Benchmark for RbInMo2O8 (Pnma)

### Volume
| source | value | notes |
|---|---|---|
| measured | 16.38 Å³/atom | diffraction |
| r²SCAN | 16.69 Å³/atom | calculated |